TiO2 (titania) (Fd-3m) by PBEsol+U -> V/N 24.5 Å³ per atom [lab value: TiO2 (P42/mnm): volume 10.38 Å³/atom (diffraction)]
GeO2 (germanium oxide) (Ima2), +2% uniaxial strain along [100] by r²SCAN (remark: doubtful: two programs disagree under PBEsol) -> cell parameter a 11.11 Å, length of lattice vector b 8.112 Å, ⟨dNN⟩ 1.738 Å, shortest Ge nearest-neighbour distance 1.729 Å, distance from Ge to its farthest first-shell neighbor 1.753 Å